{"formula": "RbNaCa2P2", "sg": "P4mm", "xc": "GGA-PBEsol", "remark": "doubtful", "average ε_∞": 6.181, "n_avg (long-wavelength limit, mean over directions)": 2.486}
{"formula": "SrV2PdO8", "sg": "P-3", "xc": "SOGGA11", "average ε_∞": 5.380, "n_avg (long-wavelength limit, mean over directions)": 2.320, "linear birefringence (e-ray index minus o-ray index)": -0.288}
{"formula": "Fr6H2Br3Cl", "sg": "Cm", "xc": "r²SCAN", "average ε_∞": 2.665, "n_avg (long-wavelength limit, mean over directions)": 1.632}
{"formula": "Zn3PCl3", "sg": "Pm", "xc": "LDA", "average ε_∞": 4.574, "n_avg (long-wavelength limit, mean over directions)": 2.139}
{"formula": "CsPbTlCl6", "sg": "P312", "xc": "r²SCAN", "average ε_∞": 2.842, "n_avg (long-wavelength limit, mean over directions)": 1.686}
{"formula": "ZnP2", "sg": "Pna2_1", "xc": "r²SCAN", "average ε_∞": 8.942, "n_avg (long-wavelength limit, mean over directions)": 2.990, "lab value": "ZnP2 (P41212): refractive index = 3.115 (single crystal, at 632.8 nm, along c, 293 K)"}
{"formula": "Ca2AlAsO6", "sg": "Fm-3m", "case": "on the lattice of Sr2AlAsO6", "xc": "AM05", "average ε_∞": 4.054, "n_avg (long-wavelength limit, mean over directions)": 2.014, "linear birefringence (e-ray index minus o-ray index)": 0.000}
{"formula": "ScBiO4", "sg": "P2/c", "xc": "GGA-PBEsol", "remark": "doubtful", "average ε_∞": 6.331, "n_avg (long-wavelength limit, mean over directions)": 2.516}
{"formula": "K2TaNbO6", "sg": "Imm2", "case": "-1% biaxial strain in the (010) plane", "xc": "GGA-PBEsol", "remark": "doubtful: the cell's symmetry or starting geometry may have kept it from a lower structure", "average ε_∞": 5.898}
{"formula": "Ba4SrAu2O8", "sg": "I4/mmm", "xc": "GGA-PBEsol", "remark": "doubtful", "average ε_∞": 4.883, "n_avg (long-wavelength limit, mean over directions)": 2.210}
{"formula": "Ca3AsClBr2", "sg": "P4/mmm", "xc": "PBEsol+D3(BJ)", "average ε_∞": 4.992, "n_avg (long-wavelength limit, mean over directions)": 2.234, "linear birefringence (e-ray index minus o-ray index)": 0.054}
{"formula": "MgYScHfO6", "sg": "R3", "xc": "GGA-PBEsol", "average ε_∞": 4.328, "n_avg (long-wavelength limit, mean over directions)": 2.080, "linear birefringence (e-ray index minus o-ray index)": -0.045}